* BaPtSb in P-6m2, #187: GGA-PBEsol N(E) within ~0.4 eV of E_F 0.640 states/eV per atom
* NiCu2Al3 in P2/m, neutral Cu-on-Ni antisite, 24-atom cell: GGA-PBE average outward displacement of the defect's nearest neighbors 0.037 angstrom, largest host-atom relaxation distance 0.049 angstrom
* RuIr2NiSi8 in Cmmm, #65, Ga-on-Ir substitution, 1/4 substitution: r2SCAN+rVV10 energy of substitution 2.50 eV
* Al2CTe in R3m, #160: PET-MAD-S 1.6 (machine-learned potential) cell volume per atom 19.2 Å3/atom
* HfTiGe2Si2 (110) in F222, #22, slab thickness = 4.3 Å: DFT-LDA (remark: doubtful) N(E) within ~0.2 eV of E_F 0.411 states/eV per atom
* CdHgS2 in P3m1, (11-20) surface, 6.2 Å film: PW91 ionization potential 6.01 eV
* Ta2Ag in Cmmm, neutral Ta-on-Ag antisite, 36-atom cell: r2SCAN meta-GGA average outward displacement of the defect's nearest neighbors -0.001 angstrom, largest host-atom relaxation distance 0.115 angstrom
* TiMoSi4 in P2/c, (001) surface, 11.8 Å film: DFT-LDA (remark: doubtful: it includes the strain energy of another functional's geometry) surface formation energy 2.21 J/m2
* NbZr2TiSi4 in Pm, #6: GGA-PBE N(E) within ~0.4 eV of E_F 0.436 states/eV per atom
* PbNi3SnS2 in R-3m, #166, Ga-on-Pb substitution, 1/4 substitution: r2SCAN meta-GGA (remark: doubtful: it includes the strain energy of another functional's geometry) energy of substitution -0.10 eV
* LuLaTe6 in Amm2, #38, two-dimensional (2D) nanosheet, 1 ML: PBE+D3(BJ) N(E) within ~0.2 eV of E_F 0.232 states/eV per atom
* LaLuO3 (11-20) in P3m1, #156, slab thickness = 3.8 Å: GGA-PBEsol ionization potential 4.65 eV
* ordered TaAs0.5P0.5 (010) in Imm2, #44, slab thickness = 6.8 Å: GGA-PBEsol surface formation energy 2.75 J/m2
* VTaC2 (10-10) in R-3m, #166, slab thickness = 3.5 Å: DFT-LDA (remark: doubtful: it includes the strain energy of another functional's geometry) surface formation energy 3.41 J/m2
* SnGeS2Se2, Ga-on-Ge substitution in a sheet, dopant: Ga, 25%: r2SCAN meta-GGA (remark: doubtful) work function φ 6.43 eV
* SnPtSe4 in P2/c, #13, two-dimensional (2D) nanosheet, 2-layer: HSE06 hybrid DFT calculated bandgap 1.57 eV
* HfSiC2 in P3m1, #156, neutral missing C atom (site 2 of 6), periodic cell with 36 atoms: HSE06 hybrid DFT (remark: doubtful) cell spin magnetic moment 0.500 μ_B, maximum site-projected spin moment 0.138 μ_B
* Mg in R-3m, #166: DFT-LDA N(E) within ~0.2 eV of E_F 0.375 states/eV per atom
* MnRh in Pm-3m: GGA-PBE N(E) within ~0.4 eV of E_F 0.750 states/eV per atom, spin polarisation of the electronic states near the Fermi level 67.74 %, maximum site-projected spin moment 3.322 μ_B; vs experiment: MnRh (tetragonal CuAu (L1_0) type, P4/mmm): ordered moment = 2.3 μB (for Mn, 77 K, neutron diffraction)
* TlGaSeTe (100) in P4/mbm, #127, slab thickness = 12.7 Å: GGA-PBE surface formation energy 0.12 J/m2
* NbMoS4 in P-6m2, #187, neutral antisite S on the Nb sublattice, periodic cell with 24 atoms: GFN1-xTB (tight binding) N(E) within ~0.4 eV of E_F 0.338 states/eV per atom
* ordered Sn0.5Si0.5O2 in P-421m, #113, neutral missing O atom (4-fold site), pure-element reservoirs, 24-atom supercell: GGA-PBEsol energy of formation 4.02 eV
* Ta3Ti in Cmmm, (010) surface, 7.0 Å film: EAM (force field) surface formation energy 1.81 J/m2
* SnMoS4 in Cm, #8: PBE+D3(BJ) average interlayer spacing 5.614 angstrom
* ordered Ge0.75Si0.25 (10-10) in P63mc, #186, film thickness: 13.9 Å, termination: H: DFT-LDA ionization potential 4.47 eV
* ZrVCoSi2 in I-4m2, #119, Ge-on-Si substitution, dopant: Ge, 10%: DFT-LDA N(E) within ~0.4 eV of E_F 0.977 states/eV per atom, spin polarisation of the electronic states near the Fermi level 11.11 %, cell spin magnetic moment 7.582 μ_B, maximum site-projected spin moment 0.788 μ_B
* Nb2O5 in Pbam, #55: r2SCAN meta-GGA calculated bandgap 2.91 eV; vs experiment: Nb2O5 (orthorhombic T-phase, Pbam): band gap = 3.42 eV (powder, UV-vis spectroscopy)
* ordered Rb0.5Li0.5F (001) in C2/c, #15, slab thickness = 11.6 Å: GGA-PBE electron affinity 0.89 eV
* B2 HfRu in Pm-3m, (110) surface, 4.5 Å film: GGA-PBEsol surface formation energy 2.38 J/m2
* Zn2NCl in P3m1, sheet, 3 layers: PBE+D3(BJ) mean nearest-neighbour (NN) spacing 2.054 angstrom, distance between the outermost atomic planes 16.51 angstrom, average interlayer spacing 6.493 angstrom
* WMoSO3 in Amm2: revTPSS (remark: doubtful: it includes the strain energy of another functional's geometry) E_mix (ref. WMoO4 and WMoS4, both Cmmm) 143.6 meV per atom
* TiTaGe2Si2 in C2, (100) surface, 10.6 Å film: DFT-LDA work function φ 4.54 eV